First-principles data

Calculations on monoclinic RuFeSiP (Pm, no. 6) (2/2 superlattice) with DFT (PBEsol) yield a volume of 12.2 Å³ per atom.

Experiment gives Ti6BSi2 (P-62m) a volume of 14.86 Å³/atom (diffraction). Calculations on hexagonal Ti6BSi2 (P-62m, no. 189) with DFT (PBE) yield a volume of 14.7 Å³ per atom.

Calculations on monoclinic AlGa3N2P2 (Cm, no. 8) with DFT-LDA yield a volume of 14.9 Å³ per atom.

Calculations on monoclinic AlGaO3 (Cm, no. 8) with DFT (PBEsol) yield a volume of 10.0 Å³ per atom.

Calculations on monoclinic AlInPAs (Pm, no. 6) with MACE-MPA-0 (machine-learned potential) yield a volume of 24.8 Å³ per atom.

Measurements on AlSb (F-43m) find a volume of 28.86 Å³/atom (diffraction). With DFT-LDA, we obtain for cubic AlSb a volume of 28.4 Å³ per atom.

With rigid-ion Morse (force field), we obtain for orthorhombic TiZrBa2O6 (Pmm2, no. 25) (remark: doubtful) a volume of 13.9 Å³ per atom.

Experiment gives Zr2CS (P63/mmc) a volume of 15.12 Å³/atom (diffraction). Calculations on Zr2CS MAX phase (P63/mmc) with DFT (PBEsol) yield a volume of 15.0 Å³ per atom.